DFT results

| formula | space group | system | expt. | method | remark | calculated electronic band gap [eV] |
|---|---|---|---|---|---|---|
| Sn$_2$GeZnO$_4$ | Pm | 2D sheet, 1L | - | optB88-vdW | - | 2.68 |
| cristobalite-type GeO$_2$ | P4$_1$2$_1$2 | (001) face, 12.6-Å-thick slab | bulk GeO2 (rutile, P42/mnm): band gap = 4.68 eV (10 K, optical absorption) | HSE06@PBE | - | 4.05 |
| Bi$_4$Se$_4$IBr$_3$ | Pm | - | - | MS2 | doubtful: it relaxed to a cell whose proportions differ from the given one's by over 8% | 1.70 |
| 2H-WS$_2$ | - | 2D sheet, 2 layers thick | WS2 (monolayer, P63/mmc): optical gap = 2.01 eV (monolayer, 295 K, photoluminescence) | LDA | - | 1.24 |
| PtCrTe$_2$ | P-3m1 | (10-10) face, 10.9-Å-thick slab | - | HSEsol | - | 0.00 |
| TiMo | P21/m | (001) surface, 10.1 Å film | - | PBE | - | 0.00 |
| anatase-type ZrO$_2$ | - | - | ZrO2 (phase not stated): band gap = 5.8 eV (gate oxide) | HSE06@PBE | - | 5.89 |
| SnGeBi$_2$Sb$_2$Te$_8$ | P2 | - | - | PW91 | doubtful: the gap is so narrow that the bands may be crossed or inverted | 0.08 |